| Formula | Space group | Case | Functional | Remark | Result | experiment |
|---|---|---|---|---|---|---|
| RP-phase Sr3Ti2O7 co-doped with 1 Al and 1 Nb at the Ti site per 2 f.u. | - | lowest arrangement found, stress-free, space group Amm2, the ideal Ruddlesden-Popper cell's axes a ≤ b | PBEsol | the same calculation in PBEsol on the r2SCAN+rVV10 structure missed its lab check | ε∞,aa 5.00; high-frequency dielectric constant along b 5.00; ε∞ (E ∥ c) 4.77 | - |
| diamond (carbon) | - | As(C)-N(C) associate, most favourable atomic arrangement for each defect charge | HSE06 | the pair may not be bound | ε(+/2+) − Ev 2.36 eV; rate of change with pressure of ET − EV for the (+2/+1) level 10 meV/GPa; pressure coefficient of the (+2/+1) transition level relative to the conduction band, as depth below the CBM -5 meV/GPa | - |
| theta-alumina | C2/m | V(Al)-H(i) associate, most favourable atomic arrangement for each defect charge | r²SCAN | not checked against measurements | ε(−/0) − Ev 0.35 eV; rate of change with pressure of ET − EV for the (0/-1) level -9 meV/GPa; pressure coefficient of the (0/-1) transition level relative to the conduction band, as depth below the CBM 54 meV/GPa | - |
| gas-phase dissociative ionization e⁻ + ZrF3(NMe2) → ZrF3⁺ + NMe2 + 2 e⁻ | - | - | r2SCAN-D4//ωB97X-D3(BJ) | not checked against measurements | Eth (thermochemical, 0 K) 11.53 eV | - |
| β-Si3N4 | P63/m | C on Si's site, charge -2, C1 symmetry | HSE06 at r2SCAN's lattice | the defect has a further local mode, which wasn't calculated | mean separation of the defect's carbon atom from 3 neighbouring nitrogen atoms 1.510 Å | - |
| a-In–Ga–Zn–O with cation ratio In:Ga:Zn = 2:3:1 | - | O atom (bonded to 1 In and 2 Ga at 1.79 to 2.11 Å), pristine, quenched model 2 | HSE06 on r2SCAN geometries | such values missed their lab check; a learned potential made the glass; the sign means little, as η is near 1 | ¹⁷O quadrupole coupling C_Q (eQV_zz/h) -4.80 MHz | - |
| OH-terminated m-HfO2(-111) (terminal OH: 2.3 nm⁻², bridging OH: 2.3 nm⁻²) | - | O atom (bonded to C and Si, and to Hf of the surface) of intact adsorbed (3-aminopropyl)triethoxysilane, 0.76 nm⁻² coverage | r2SCAN on r2SCAN+rVV10 geometries | partly dissociated, with a bond stretched by over 18%; a bond of the surface opens | initial-state Bader charge of O (no core hole) -1.30 e; final-state Bader charge of O, including the core-hole charge -0.77 e; Bader electrons gained by the adsorbate upon core-hole creation (overestimates the charge transfer) 0.20 | - |
| Mo(110), with half a layer of O in threefold hollows (2×1) | - | full inhibitor layer of butanethiol (bound by BuSH → C4H9S* + ½ H2), 1.82 nm² cell, 5.0 molecules per nm² | optB88-vdW//r2SCAN+rVV10 | r2SCAN+rVV10 missed its lab check on layers' densities and losses | total reaction energy of the layer divided by its number of molecules -1.75 eV; reaction energy of putting back the most weakly held molecule -1.58 eV | - |
| H-containing amorphous SiOCN (11 at.% H, simulated as Si40O40N18C10H14) | - | one H2 molecule, bottleneck geometry for a single cell: centre to nearest atom of the empty glass 1.76 Å, ring composition 7 Si, 2 N and 5 O, shortest guest–glass separation H···O 2.10 Å | r2SCAN+rVV10 | the glass is a bond-switching model | length of the activated jump 6.1 Å; maximum host-atom displacement between the endpoints of the migration step 0.0 Å; ΔE‡ for that one hop from the shallower to the deeper site (coarser settings) 1.09 eV; diffusion barrier of that individual hop from its more stable site, with coarser settings 1.09 eV | - |
| perovskite SrTiO3 with 1 Sc for Ti and 1 Ta for Ti in 8 formula units | - | lowest arrangement found, stress-free, space group P1 | r2SCAN+rVV10 | not checked against measurements; functionals give different space groups | relative contribution of O orbitals to the VB edge 0.97; Ti weight at the conduction band minimum (CBM) 0.81; Ta weight at the conduction band minimum (CBM) 0.13 | - |
| amorphous SiO2 with 4.1 OH per 100 Å² of surface | - | reaction O-[C3H9Si]* + Hf(MeCp)2Me(OMe) → O-Hf(MeCp)2(OMe)* + [C3H9Si]Me (Hf(MeCp)2Me(OMe) = methoxo(methyl)bis(methylcyclopentadienyl)hafnium) at a full inhibitor layer of (dimethylamino)trimethylsilane (bound by SiMe3(NMe2) + H* → SiC3H9* + C2H7N; 2.8 per nm²), surface cell area 1.45 nm², p = 10 Pa | transition-state theory on ωB97M-V//r2SCAN+rVV10 | not checked against measurements; from a constrained structure, not a true saddle; one patch of a glass that a learned potential made; the final products' energy is unknown; the slab has a lower form; with estimated vibrations | log10 of the net turnover frequency in s⁻¹ at 150 °C, neglecting competing reactions -37.5; log10 of the net turnover frequency in s⁻¹ at 250 °C, neglecting competing reactions -31.1; log10 of the net turnover frequency in s⁻¹ at 350 °C, neglecting competing reactions -26.7 | - |
| Au3SrGe | P4/nmm | - | r²SCAN | - | a-axis length 6.308 Å; lattice parameter c 5.559 Å | a = 6.274, c = 5.494 Å (295 K, diffraction) |